Computed values

quartz (SiO<sub>2</sub>) in #154, (0001)-plane biaxial strain: -4.5%, cell clamped out of plane by HSEsol -> calculated band gap 7.86 eV [lab value: unstrained SiO2 (P3121): band gap 8.6 eV (XPS valence edge plus core-level electron energy loss onset)]
M'-YTaO4 in P2/c, -0.75% biaxial strain in the (001) plane by DFT (PBE) -> hole mass (harmonic mean over directions) 1.868 m_e, energy relative to the unstrained cell 1.203 meV/atom, mean in-plane stress, positive in tension -2.038 GPa
scandium indium aluminum oxide (ScInAl<sub>2</sub>O<sub>6</sub>) in #164, under 9 GPa pressure by hybrid DFT (HSE06) -> calculated band gap 4.94 eV
cadmium cobalt tin oxide (CdCo<sub>2</sub>SnO<sub>6</sub>) in #146, cell parameters taken from CdTi<sub>2</sub>SnO<sub>6</sub> by DFT (PBEsol) -> mean distance to the nearest neighbour 1.982 Å, mean distance from the Co site to its 6 nearest neighbours 2.003 Å
yttrium indium gallium oxide (YIn<sub>2</sub>GaO<sub>6</sub>) in #146, uniaxial [1-100] strain of +2% by hybrid DFT (HSE06) -> calculated band gap 3.41 eV
In2PAs in R3m by DFT (r2SCAN) -> volume 27.0 Å³ per atom
hafnium titanium chloride (HfTiCl<sub>8</sub>) in #3 by SevenNet-l3i5+D3(BJ) (machine-learned potential) -> bulk modulus 14 GPa
cubic SrTiO3 in Pm-3m, on the lattice of BaTiO3 by DFT (PBE) -> calculated smallest direct gap 2.103 eV [lab value: unstrained SrTiO3 (Pm-3m): smallest direct gap 3.85 eV (spectroscopic ellipsometry at room temperature)]
Mg<sub>4</sub>TeO<sub>7</sub> in #216 by MACE-MPA-0 (machine-learned potential) -> volume 13.7 Å³ per atom
PdNi<sub>7</sub>Ge<sub>4</sub>Si<sub>4</sub> in #6, under biaxial strain of +0.75% in the (001) plane by rVV10 -> calculated band gap 0.00 eV
titanium vanadium carbide (Ti<sub>4</sub>VC<sub>5</sub>) in #166 by PET-OMAD-S (machine-learned potential) -> shear modulus (Hill average) 159.4 GPa, Young's modulus (Hill average) 398.1 GPa, elastic constant C11 470.5 GPa, elastic constant C12 150.4 GPa, elastic constant C13 172.9 GPa, elastic constant C33 444.2 GPa
Ti<sub>2</sub>VCN<sub>2</sub> in #164, uniaxial [0001] strain of +0.8% by DFT (PBE) (remark: doubtful) -> density of states within about 0.2 eV of the Fermi level 0.483 states/eV per atom, energy relative to the unstrained cell 0.779 meV/atom, uniaxial stress, positive in tension 3.385 GPa
intermetallic Co<sub>7</sub>Ni in #25 by DFT (PBEsol) -> formation energy -0.01 eV per atom
intermetallic Au<sub>2</sub>AgSn in #38 by DFT (PBEsol) -> volume 18.4 Å³ per atom
intermetallic PdNi in #166 by MEAM (force field) -> energy relative to the C2/m structure 40.81 meV/atom
BaPbTi2O6 in Amm2 by DFT (PBE) -> mean electron effective mass 0.93 electron masses